Computed values

DFT (PBEsol) predicts that hexagonal NbCaB4 [#191] has a compression modulus of 195 GPa. hybrid DFT (HSE06) gives Au2Al3 [P-3m1] (remark: without LO-TO splitting) a top zone-centre optical mode of 287 cm-1. hybrid DFT (HSE06) gives Rb2K2BeP2 [R-3m] a volumetric mass density of 2.205 g/cm^3, an average nearest-neighbor distance ⟨dNN⟩ of 2.809 Å, an a-axis length of 5.653 Å, a lattice parameter c of 26.13 Å and a mean shortest distance from P to any other atom of 1.986 Å. r²SCAN+rVV10 gives SnS2 [Pa-3] a volume of 25.8 Å^3/atom. DFT (r2SCAN) predicts that orthorhombic Ag2Sr2AsPO8 [#38] has an a-axis length of 7.177 Å, a unit-cell parameter b of 5.983 Å, a lattice parameter c of 9.539 Å, a volumetric mass density of 5.066 g/cm^3, an average nearest-neighbor distance ⟨dNN⟩ of 1.843 Å and a mean separation ⟨d⟩ between silver and its 2 closest neighbors of 2.344 Å. DFT (r2SCAN) predicts that Pd2InF8 [C2/m] has a mean density of states in a window of roughly ±0.4 eV centred on EF of 0.217 states/eV per atom. r²SCAN+D3(BJ)-ATM predicts that triclinic C2ClNO [#2] (pressurized to 3 GPa) has a theoretical band gap Eg of 3.26 eV. DFT (r2SCAN) predicts that triclinic In2AlYF8 [#2] has a mean separation ⟨d⟩ between yttrium and its 6 closest neighbors of 2.185 Å. hybrid DFT (HSE06) gives triclinic WMoO6 [#2] an effective mass of electrons of 0.67 mₑ. As measured, InP (F-43m) has a volume of 25.41 Å³/atom (diffraction). DFT-LDA predicts that NaCl-type InP has a volume of 19.8 Å^3/atom. hybrid DFT (HSE06) predicts that orthorhombic IrCoTa2Zr2Si4 [#21] has a theoretical band gap Eg of 0.00 eV. DFT-LDA predicts that stannite Cu2HgSiTe4 [I-42m] has a heat of formation of -0.05 eV per atom. MACE-MPA-0+D3(BJ) (machine-learned potential) predicts that Ga4TeSe2S [Pm] has a volume of 25.3 Å^3/atom. r²SCAN-L predicts that γ'-MoC (at the lattice parameters of MoN) has a mean density of states in a window of roughly ±0.2 eV centred on EF of 0.338 states/eV per atom. DFT (PBEsol) predicts that orthorhombic Ru4WTa [#65] has a volume of 14.9 Å^3/atom. GW (G₀W₀@PBEsol) gives SrPdH4 [Immm] (+1.5% shear strain between [001] and [100]) a theoretical Eg^dir of 3.088 eV.